Calculated properties

CuAu5Mg4 (P4/mmm, No. 123) by PET-OMat-S (machine-learned potential) => shear modulus (Hill average) 30.09 GPa, Young's modulus (Hill average) 80.94 GPa, elastic constant C11 104.6 GPa, elastic constant C12 78.71 GPa, elastic constant C13 77.26 GPa, elastic constant C33 108.7 GPa
ordered ZnS0.625Se0.375 (Pmm2, No. 25), Se_S× center (site 3 of 3), 32-atom cell, from the pure elements by SevenNet-l3i5+D3(BJ) (machine-learned potential) => formation energy 0.4 eV
1T'-WTe2 (P21/m, No. 11), ultrathin sheet, 3 layers by optPBE-vdW => computed band gap 0.0 eV [measured: WTe2 (1T' monolayer, Pmn21): band gap 0.06 eV (monolayer, film, doped, ARPES)]
MoTa2Ti (Immm, No. 71), (010)-oriented surface, 6.9 Å film by PET-MAD-S 1.6 (machine-learned potential) => surface energy 2.6 J/m²